| compound | symmetry | case | functional | result | experiment |
|---|---|---|---|---|---|
| Ga1 In2 S1 Se2 | P3m1, No. 156 | - | HSE06+D3 | unit-cell parameter a 3.882 Å; cell parameter along the c axis 25.09 Å; theoretical density 4.963 g cm⁻³; mean nearest-neighbour (NN) spacing 2.540 Å; smallest first-neighbour distance of sulfur 2.515 Å; longest S bond length in the first coordination shell 2.518 Å | - |
| Cr1 Ge1 V6 | Pm-3, No. 200 | at a pressure of 3 GPa | r2SCAN meta-GGA | unit-cell parameter a 4.685 Å; theoretical density 6.948 g cm⁻³; mean nearest-neighbour (NN) spacing 2.356 Å; smallest first-neighbour distance of chromium 2.603 Å; longest Cr bond length in the first coordination shell 2.603 Å; relative change in volume ΔV/V0 -1.404 % | - |
| In1 Sb4 Te7 | P-3m1, No. 164 | (0001) biaxial strain, ε = +0.8% | r²SCAN+D3(BJ) | unit-cell parameter a 4.322 Å; cell parameter along the c axis 23.93 Å; theoretical density 6.415 g cm⁻³; mean nearest-neighbour (NN) spacing 3.041 Å; smallest first-neighbour distance of tellurium 3.010 Å; longest Te bond length in the first coordination shell 3.179 Å | - |
| Ce2 Cl5 O2 | Cmmm, No. 65 | - | r2SCAN meta-GGA | unit-cell parameter a 8.503 Å; b lattice parameter 13.93 Å; cell parameter along the c axis 4.118 Å; theoretical density 3.333 g cm⁻³; mean nearest-neighbour (NN) spacing 2.471 Å; smallest first-neighbour distance of chlorine 2.784 Å | - |
| C1 O2 Ti6 | P-31m, No. 162 | - | r2SCAN meta-GGA | unit-cell parameter a 5.183 Å; cell parameter along the c axis 4.784 Å; theoretical density 4.941 g cm⁻³; mean nearest-neighbour (NN) spacing 2.096 Å | - |
| HfTiSSe2Te | Pm | - | r²SCAN+D3(BJ) | unit-cell parameter a 6.347 Å; b lattice parameter 3.658 Å; cell parameter along the c axis 6.365 Å; theoretical density 6.113 g cm⁻³; angle β between the conventional lattice vectors a and c 90.92 degrees | - |
| Ag1 Pt2 Ru3 | Cm, No. 8 | (001) biaxial strain, ε = -1% | r2SCAN meta-GGA | unit-cell parameter a 14.21 Å; b lattice parameter 2.697 Å; cell parameter along the c axis 4.813 Å; theoretical density 15.25 g cm⁻³; mean nearest-neighbour (NN) spacing 2.629 Å; smallest first-neighbour distance of platinum 2.614 Å | - |
| Ag1 As1 Na2 S4 | Pmn21, No. 31 | - | r2SCAN meta-GGA | unit-cell parameter a 7.868 Å; b lattice parameter 7.424 Å; cell parameter along the c axis 6.796 Å; theoretical density 2.987 g cm⁻³; mean nearest-neighbour (NN) spacing 2.354 Å | - |
| In4 Ir1 Sc5 | P4/mmm, No. 123 | (001) biaxial strain, ε = +1% | r2SCAN meta-GGA | unit-cell parameter a 3.244 Å; cell parameter along the c axis 20.34 Å; theoretical density 6.797 g cm⁻³; mean nearest-neighbour (NN) spacing 3.021 Å; smallest first-neighbour distance of indium 3.112 Å; longest In bond length in the first coordination shell 3.244 Å | - |
| Ag4 Co3 Ir1 Te8 | R-3m, No. 166 | - | r2SCAN meta-GGA | unit-cell parameter a 7.727 Å; cell parameter along the c axis 23.86 Å; theoretical density 7.354 g cm⁻³; mean nearest-neighbour (NN) spacing 2.597 Å | - |
| Hf2 Se4 Te2 V1 | C2/m, No. 12 | at a pressure of 6 GPa | r²SCAN+D3(BJ) | unit-cell parameter a 13.61 Å; b lattice parameter 3.597 Å; cell parameter along the c axis 8.566 Å; theoretical density 8.046 g cm⁻³; mean nearest-neighbour (NN) spacing 2.611 Å; smallest first-neighbour distance of selenium 2.530 Å | - |
| Mg2PN3 | Cmc21 | +1.5% uniaxial strain along [001] | HSE06 hybrid DFT | unit-cell parameter a 9.672 Å; b lattice parameter 5.614 Å; cell parameter along the c axis 4.763 Å; theoretical density 3.123 g cm⁻³; mean nearest-neighbour (NN) spacing 1.773 Å; smallest first-neighbour distance of magnesium 2.066 Å | Mg2PN3 (Cmc21): a = 9.705 Å (powder X-ray diffraction, on the paper's own axes) |
| TiNb4 | I4/m | at 1.5 GPa | r2SCAN meta-GGA | unit-cell parameter a 7.321 Å; cell parameter along the c axis 3.291 Å; theoretical density 7.900 g cm⁻³; mean nearest-neighbour (NN) spacing 2.801 Å; smallest first-neighbour distance of titanium 2.879 Å; longest Ti bond length in the first coordination shell 3.291 Å | - |
| Al2 Co3 Ir2 Pt1 | Pmmm, No. 47 | - | r2SCAN meta-GGA | unit-cell parameter a 3.708 Å; b lattice parameter 3.710 Å; cell parameter along the c axis 7.653 Å; theoretical density 12.78 g cm⁻³; mean nearest-neighbour (NN) spacing 2.609 Å | - |
| Ti3Ir2NiIn2Si | Amm2 | Pm order with 30% unlike pairs | r2SCAN meta-GGA | unit-cell parameter a 3.031 Å; b lattice parameter 12.76 Å; cell parameter along the c axis 7.272 Å; theoretical density 9.974 g cm⁻³; mean nearest-neighbour (NN) spacing 2.531 Å | - |
| scandium oxyiodide (ScOI) | C2/m, No. 12 | - | HSE06+D3 | unit-cell parameter a 19.71 Å; b lattice parameter 3.852 Å; cell parameter along the c axis 7.196 Å; theoretical density 4.576 g cm⁻³; mean nearest-neighbour (NN) spacing 2.406 Å; angle β between the conventional lattice vectors a and c 93.46 degrees | a = 19.333, b = 3.861, c = 7.224 Å (on the paper's own axes) |
| In1 Mg4 Pd3 | P4/mmm, No. 123 | [001] axis strained uniaxially by +1.2% | r2SCAN meta-GGA | unit-cell parameter a 4.458 Å; cell parameter along the c axis 6.880 Å; theoretical density 6.453 g cm⁻³; mean nearest-neighbour (NN) spacing 2.772 Å; smallest first-neighbour distance of magnesium 2.726 Å; longest Mg bond length in the first coordination shell 3.152 Å | - |
| La3 Ni2 S6 | I4/mmm, No. 139 | - | r2SCAN meta-GGA | unit-cell parameter a 4.638 Å; cell parameter along the c axis 22.45 Å; theoretical density 4.994 g cm⁻³; mean nearest-neighbour (NN) spacing 2.567 Å; smallest first-neighbour distance of nickel 2.347 Å; longest Ni bond length in the first coordination shell 2.347 Å | - |
| Sc3Ti5N8 | R-3m | +1% uniaxial strain along [1-100] | r2SCAN meta-GGA | unit-cell parameter a 6.159 Å; cell parameter along the c axis 15.01 Å; theoretical density 4.944 g cm⁻³; mean nearest-neighbour (NN) spacing 2.145 Å; smallest first-neighbour distance of scandium 2.204 Å; longest Sc bond length in the first coordination shell 2.219 Å | - |
| MoRu3Co2 | P-6m2 | - | DFT (PBEsol) | unit-cell parameter a 2.667 Å; cell parameter along the c axis 12.43 Å; theoretical density 11.22 g cm⁻³; mean nearest-neighbour (NN) spacing 2.543 Å | - |
| barium metaniobate (BaNb2O6) | Pmma, No. 51 | - | r2SCAN meta-GGA | unit-cell parameter a 10.51 Å; b lattice parameter 3.923 Å; cell parameter along the c axis 6.160 Å; theoretical density 5.483 g cm⁻³; mean nearest-neighbour (NN) spacing 2.053 Å; smallest first-neighbour distance of barium 2.796 Å | BaNb2O6 (orthorhombic): density 5.44 g/cm³ (298 K) |
| Au5 Ca1 Si2 | Immm, No. 71 | - | r2SCAN meta-GGA | unit-cell parameter a 4.260 Å; b lattice parameter 7.138 Å; cell parameter along the c axis 10.02 Å; theoretical density 11.79 g cm⁻³; mean nearest-neighbour (NN) spacing 2.508 Å | - |
| C2 Cu1 N2 Se2 | C2/m, No. 12 | at a pressure of 1 GPa | r²SCAN+D3(BJ) | unit-cell parameter a 11.82 Å; b lattice parameter 3.500 Å; cell parameter along the c axis 5.759 Å; theoretical density 3.828 g cm⁻³; mean nearest-neighbour (NN) spacing 1.534 Å; smallest first-neighbour distance of nitrogen 1.161 Å | - |
| C12H8O2S | C2/c, No. 15 | at a pressure of 0.5 GPa | HSE06+D3 | unit-cell parameter a 9.826 Å; b lattice parameter 13.66 Å; cell parameter along the c axis 6.894 Å; theoretical density 1.552 g cm⁻³; mean nearest-neighbour (NN) spacing 1.180 Å; smallest first-neighbour distance of oxygen 1.434 Å | C12H8O2S (C2/c): a = 10.043, b = 13.844, c = 7.024 Å (single crystal, 173 K, single-crystal X-ray diffraction, on the paper's own axes) |